TaIr₄Al₅ intermetallic (P4/mmm) by DFT (PBEsol) -> average volume per atom 14.0 Å3/atom
GaSe (P63/mmc) by rev-vdW-DF2 -> average volume per atom 25.2 Å3/atom [experimental value: GaSe (P-6m2): volume = 24.14 Å³/atom (diffraction)]